First-principles data

According to GFN1-xTB (tight binding), AlB3N2As2 (P3m1) has a volume of 11.0 Å³/atom.

At the GGA-PBE level, SrCo2O3 (Cmmm) (-0.8% biaxial strain in the (010) plane) shows a magnetic moment of 0.54 μB/atom.

At the HSE06@PBE level, w-boron nitride (P6_3mc) (-0.8% biaxial strain in the (10-10) plane) shows a computed band gap of 6.53 eV. When unstrained BN (P63/mmc) is measured, the optical gap is 5.96 eV (deep-UV photoluminescence).

At the r²SCANh level, silver bifluoride (R-3m) (on the lattice of NaHF2) shows a computed smallest direct gap of 2.688 eV.

According to GGA-PBEsol, TiGeC2 (P6_3mc) has a volume of 12.4 Å³/atom.

At the SevenNet-l3i5 (machine-learned potential) level, zinc germanium nitride (R3m) (remark: without LO-TO splitting) shows a highest zone-center phonon of 755 cm-1. Measurements on ZnGeN2 (Pna21) find a highest zone-centre phonon of 785.9 cm⁻¹ (single crystal, polarized micro-Raman).

According to SevenNet-0 (machine-learned potential), rutile-type tantalum dioxide has a volume of 12.0 Å³/atom. Measurements on TaO2 (I41/a) find a volume of 11.31 Å³/atom (diffraction).

According to DFT-LDA, Mo2TaNbO8 (Cmm2) has a density of states within about 0.4 eV of the Fermi level of 0.406 states/eV per atom.

At the MACE-MPA-0 (machine-learned potential) level, VAl3O6 (R3) shows a bulk modulus of 219 GPa.

At the r²SCAN level, Ba3Ti2SnO9 (Cmmm) (at 10 GPa) shows a volume of 12.6 Å³/atom.

According to GGA-PBE, ScInN2 (C2/m) (-0.8% biaxial strain in the (001) plane) has an energy relative to the unstrained cell of 1.791 meV/atom and a mean in-plane stress, positive in tension of -2.789 GPa.

At the r²SCAN level, a 2D sheet of Mo2ReS3Se3 (+1.5% biaxial strain in its plane) (remark: doubtful) shows a work function of 4.39 eV.

At the PET-MAD-S 1.6 (machine-learned potential) level, Zn3Sn2Te5 (C2/m) shows a volume of 26.9 Å³/atom.

According to HSE03, ordered Mg0.5Zn0.5Te (Pm) (remark: doubtful: it includes the strain energy of another functional's geometry) has an energy relative to the Cm order with 58% unlike pairs of 3.455 meV/atom.

At the r²SCAN level, ZrCo3B2 (P6/mmm) (+2% uniaxial strain along [11-20]) shows a computed band gap of 0.00 eV.

According to GGA-PBEsol, Sr2Hf2O5Te (I422) (at 2 GPa) has a computed band gap of 1.73 eV.

At the PET-OMAD-S (machine-learned potential) level, WReO6 (Pmma) (+3% uniaxial strain along [100], other dimensions held) shows an energy relative to the unstrained cell of 14.56 meV/atom and a uniaxial stress, positive in tension of 11.28 GPa.

At the DFT-LDA level, CaIrO3 (Cmcm) shows a magnetic moment of 0.00 μB/atom. Measurements on it find a saturation moment per atom of 0.008 μB (polycrystal, 5 K, SQUID magnetometry).

According to PET-OMAD-S (machine-learned potential), ordered PbS0.6Se0.4 (R-3m) (+4.5% biaxial strain in the (0001) plane) has an energy relative to the unstrained cell of 17.76 meV/atom and a mean in-plane stress, positive in tension of 2.390 GPa.

According to GGA-PBE, TiGe (F-43m) has a volume of 25.1 Å³/atom.

At the MACE-MPA-0 (machine-learned potential) level, Fe7Co (Im-3m) (-1% uniaxial strain along [110]) shows a volume of 11.8 Å³/atom.

According to HSE06@PBE, WMoSe4 (P-6m2) (+2% biaxial strain in the (0001) plane, other dimensions held) has a computed smallest direct gap of 1.559 eV. In the lab, unstrained WMoSe4 (alloy, P63/mmc) shows a smallest direct gap of 1.56 eV (optical absorption at room temperature).

At the SevenNet-0 (machine-learned potential) level, In6GaSb7 (R3m) shows a volume of 35.6 Å³/atom.

According to SevenNet-l3i5 (machine-learned potential), CaSc2NbO6 (R32) has a lowest optical phonon at the zone centre (negative if imaginary) of -224.4 cm⁻¹.

According to GGA-PBEsol, IrCoNiSi6 (P3m1) (at 4.5 GPa) has a lattice constant a of 3.819 Å, a lattice constant c of 9.425 Å, a density of 6.674 g/cm³, a mean distance to the nearest neighbour of 2.296 Å and a mean distance from the Ir site to its 8 nearest neighbours of 2.415 Å.

At the MACE-MPA-0 (machine-learned potential) level, La2CrVO6 (P4/mmm) shows a lowest optical phonon at the zone centre (negative if imaginary) of -60.29 cm⁻¹.

According to r²SCAN+rVV10, SrAl2HfO6 (P4/mmm) has an electron effective mass of 0.59 m_e.

According to GGA-PBE, Fe13Mn3 (P4/mmm) has a density of 8.218 g/cm³, a mean distance to the nearest neighbour of 2.440 Å, a lattice constant a of 5.666 Å, a lattice constant c of 5.608 Å and a mean distance from the Mn site to its 8 nearest neighbours of 2.442 Å.

At the r²SCAN+rVV10 level, TlSe-type InGaSe2 (I4/mcm) (remark: doubtful: it includes the strain energy of another functional's geometry) shows an energy relative to the Cm structure of 61.61 meV/atom.

According to PET-OMat-S (machine-learned potential), ilmenite-type lithium niobate (+2.4% biaxial strain in the (0001) plane, other dimensions held) has an energy relative to the unstrained cell of 11.57 meV/atom and a mean in-plane stress, positive in tension of 6.362 GPa.

According to HSE, 2H-copper scandium oxide (-3% biaxial strain in the (0001) plane) has a computed smallest direct gap of 3.647 eV. Experimentally, unstrained CuScO2 (3-layer polytype, R-3m) has an optical gap of 3.88 eV (powder, UV-vis absorption spectra).

At the rigid-ion Morse (force field) level, Mg2ZnO3 (P-3m1) (+0.8% uniaxial strain along [0001]) shows a volume of 9.4 Å³/atom.